crystal & space group & system & experiment & method & remark & result \\
\hline
Pt$_{2}$GeSi & Pmc2$_{1}$ & Cu substituting for Pt ($\mathrm{Cu_{Pt}}$) (next to 4 Ge, 4 Pt and 2 Si), 1 out of 16 & - & PET-OMat-S (machine-learned potential) & - & substitutional energy 1.24 eV \\
Ti$_{2}$CN & R$\bar{3}$m & (11$\bar{2}$0) surface, slab thickness = 7.5 Å & - & PET-OMAD-S (machine-learned potential) & - & surface energy γ 3.48 J/m2 \\
MoNbS$_{4}$ & P$\bar{6}$m2 & neutral Nb vacancy defect ($\mathrm{Vac_{Nb}}$), biaxial ε$_{∥}$ = -1.2% on (0001), 24 atoms/cell & - & r²SCAN+D3(BJ) & - & N(E) within ~0.4 eV of E$_{F}$ 0.251 states/eV per atom \\
Ni2GeSi & P21 & (100) surface, 4.7 Å film & - & PW91 & doubtful: it includes the strain energy of another functional's geometry & surface energy γ 0.78 J/m2 \\
GaSe & P$\bar{6}$m2 & neutral interstitial Se ($\mathrm{Se_{i}}$), 32-atom supercell & undoped GaSe (P-6m2): band gap = 2.0 eV (300 K) & optB88-vdW & - & calculated largest spacing between adjacent energy levels near the Fermi level 0.445 eV; calculated E$_{LUMO}$ − E$_{HOMO}$ 0.445 eV \\
InSb$_{3}$Te$_{6}$ & - & Cl substituting for Te ($\mathrm{Cl_{Te}}$) (site 5 of 6) in a sheet, 1 out of 12 & - & GGA-PBEsol & - & unit cell dimension a 4.219 Å; lattice constant b 7.313 Å; vertical height h between the lowest and highest atoms 7.401 Å; mean dopant-site bond length (CN = 3) 2.901 Å; ΔA$_{atom}$/A$_{atom}$ -0.226 % \\
FePd & P$\bar{6}$m2 & (11$\bar{2}$0) surface, slab thickness = 4.1 Å & - & GGA-PBE & - & workfunction 4.54 eV \\
GeSi$_{2}$N$_{4}$ & R3m & Al substituting for Ge ($\mathrm{Al_{Ge}}$) (4-fold site), 1 out of 4 & - & LDA & - & substitutional energy -0.61 eV \\
B3 MgO & - & - & MgO (rock-salt, Fm-3m): band gap = 8.0 eV (approximate value) & HSE06@PBE & - & calculated minimum direct band gap 5.405 eV \\
TiPdSi$_{2}$ & Pmc2$_{1}$ & (010) surface, slab thickness = 14.3 Å & - & WC & doubtful: it includes the strain energy of another functional's geometry & surface energy γ 1.64 J/m2 \\
Al & - & (001)-oriented film, thickness of about 10 Å, with substitution of the outermost Al by Ni & - & WC & doubtful & N(E) within ~0.2 eV of E$_{F}$ 0.494 states/eV per atom \\
HgAlInS2Se2 & C2 & neutral In vacancy, 35-atom cell, from the pure elements & - & r²SCAN+D3(BJ) & doubtful: it includes the strain energy of another functional's geometry & formation energy 4.07 eV \\